crystal & space group & case & method & remark & result & lab value \\
\hline
Y2Zr2Se3S3 & No. 6 & - & HSE06 hybrid DFT & - & cell volume per atom 25.6 Å3/atom & - \\
MnRuBr6 & No. 12 & - & r²SCAN+rVV10 & - & mean distance d_avg of the 4 nearest atoms from the Mn site 2.581 Å & - \\
Ti3MnPd4 & P4/mmm & - & DFT-LDA & - & mean density of states in a window of roughly ±0.2 eV centred on E_F 0.628 states/eV per atom & - \\
MgZnO2 & No. 166 & - & r2SCAN meta-GGA & - & formation enthalpy -2.30 eV per atom & - \\
C4H11NO2 & P21/c & at 4.5 GPa & r²SCAN+D3(BJ) & - & frequency of the lowest Γ-point optical mode (negative values denote imaginary frequencies) 87.63 cm⁻¹ & - \\
TiNi5Cu2 & No. 139 & +1.6% (001) biaxial strain & r2SCAN meta-GGA & doubtful: the average over energy may be far from the value at the Fermi level itself, and can even change the other way & mean density of states in a window of roughly ±0.2 eV centred on E_F 0.669 states/eV per atom & - \\
Mn7Sn & I4/mmm & - & MACE-MPA-0 (machine-learned potential) & not the ground state & bulk modulus B_0 116 GPa & - \\
SnO & No. 64 & pressurized to 2 GPa & HSE06+D3 & - & computed direct band gap 2.326 eV; harmonic average of the effective mass of holes over crystal directions 0.721 m₀ & SnO (P4/nmm) at ambient pressure: smallest direct gap = 2.5 eV \\
GeI3 & R-3 & -3% biaxial strain in the (10-10) plane & HSE06+D3 & - & computed E_g 2.81 eV & - \\
Ti3Pt3GeSi2 & Imm2 & - & HSE06 hybrid DFT & - & onset of the high-absorption region (α ≥ 10/μm) 2.642 eV; reflectance at 589 nm 41.87 %; n(589 nm) 4.666; k at 589 nm 0.003; n(193 nm) 2.048; k at 193 nm 2.979 & - \\
Li4ZrS4 & I-42m & - & SevenNet-0 (machine-learned potential) & - & frequency of the lowest Γ-point optical mode (negative values denote imaginary frequencies) 108.2 cm⁻¹ & - \\
HfPd2Cu & No. 123 & - & r2SCAN meta-GGA & - & formation enthalpy -0.50 eV per atom & - \\
cubic HfO2 & Fm-3m & - & rVV10+U & - & bulk modulus B_0 246 GPa & HfO2 (PbCl2 type, Pnma): bulk modulus = 340 GPa \\
NbInF3 & Pm-3m & - & r²SCAN+rVV10 & doubtful: it includes the strain energy of another functional's geometry & formation enthalpy -1.88 eV per atom & - \\
SrPdIn3Ga & Cm & -1.5% uniaxial strain along [010] & PET-OMAD-S (machine-learned potential) & - & cell volume per atom 22.7 Å3/atom & - \\
K2NbCl2Br4 & No. 12 & pressurized to 1 GPa & r2SCAN meta-GGA & - & maximum first-shell K–neighbour separation r_max 3.660 Å; volume change -5.376 % & - \\
MnPt2Cd & No. 123 & - & DFT-LDA & - & cell volume per atom 14.8 Å3/atom & - \\
MgHg2Zn3Te6 & No. 25 & - & HSE06 hybrid DFT & - & maximum first-shell Te–neighbour separation r_max 2.824 Å & - \\
TaO2 & No. 42 & - & r²SCAN+D3(BJ) & - & mass density 9.422 g/cm^3; mean nearest-neighbor separation 2.014 Å; cell parameter a 2.934 Å; b 9.942 Å; unit-cell edge length c 5.145 Å; mean distance d_avg of the 3 nearest atoms from the O site 2.070 Å & TaO2 (phase not stated): density = 10 g/cm³ (tetragonal) \\
CsBiS2 & No. 160 & at the lattice parameters of RbBiS2 & PET-OMat-S (machine-learned potential) & - & C44 25.56 GPa; Poisson's ratio (Voigt–Reuss–Hill average) 0.299; longitudinal sound velocity v_l (polycrystalline) 3.646 km/s; polycrystalline shear wave velocity 1.952 km/s; Debye temperature from elastic constants 209.9 K & - \\
TiO2(B) & No. 12 & - & TASK & - & computed direct band gap 3.897 eV & TiO2 (anatase, I41/amd): smallest direct gap = 3.5 eV \\
Na3BrI2 & Imm2 & - & HSE06 hybrid DFT & doubtful & harmonic average of the effective mass of holes over crystal directions 1.879 m₀ & - \\
SnSbO4 & I-4m2 & - & LAK & - & mean density of states in a window of roughly ±0.2 eV centred on E_F 0.179 states/eV per atom & - \\
Co3Pt5 & No. 65 & spin polarization neglected & r2SCAN meta-GGA & - & cell parameter a 7.656 Å; b 7.438 Å; unit-cell edge length c 3.785 Å; mass density 17.75 g/cm^3; mean nearest-neighbor separation 2.606 Å & - \\
In3B2As5 & No. 44 & -1.5% (100) biaxial strain & DFT (PBEsol) & - & strain-induced change in total energy 5.390 meV/atom; average in-plane stress (σ_xx + σ_yy)/2 (tensile > 0) -2.672 GPa & - \\
NaSnSb & P63mc & - & r2SCAN meta-GGA & - & cell volume per atom 31.8 Å3/atom & - \\
La8IrRuZn6 & No. 65 & pressurized to 2 GPa & OFR2 & - & mean density of states in a window of roughly ±0.4 eV centred on E_F 0.762 states/eV per atom & - \\
HgPbF6 & No. 147 & - & WC & doubtful: it includes the strain energy of another functional's geometry & formation enthalpy -1.64 eV per atom & - \\
C4H6N4O3S2 & P-1 & at 2 GPa & rVV10 & doubtful: the cell isn't fully relaxed & cell volume per atom 9.6 Å3/atom & C4H6N4O3S2 (P-1) at ambient pressure: volume = 10.81 Å³/atom (100 K, diffraction) \\
Li2Ba2SbBi & P-6m2 & +1.5% shear strain between [0001] and [11-20] & PET-MAD-S 1.6 (machine-learned potential) & - & strain-induced change in total energy 0.530 meV/atom; σ_shear 0.350 GPa & - \\
B20 MnSi & - & (110) biaxial strain, ε_∥ = +1%, ε_⊥ = 0 & r2SCAN meta-GGA & - & mean density of states in a window of roughly ±0.2 eV centred on E_F 0.330 states/eV per atom; spin polarization P close to the Fermi level -21.22 %; highest spin magnetic moment among all atomic sites 2.233 μB & unstrained MnSi (cubic B20, P213): ordered moment = 0.4 μB (for Mn, helimagnetic ordered state) \\
Ag4PtCu3 & No. 12 & - & r2SCAN meta-GGA & - & cell parameter a 9.379 Å; b 5.597 Å; unit-cell edge length c 5.544 Å; mass density 11.31 g/cm^3; mean nearest-neighbor separation 2.731 Å; β angle of the conventional unit cell 124.4 deg & - \\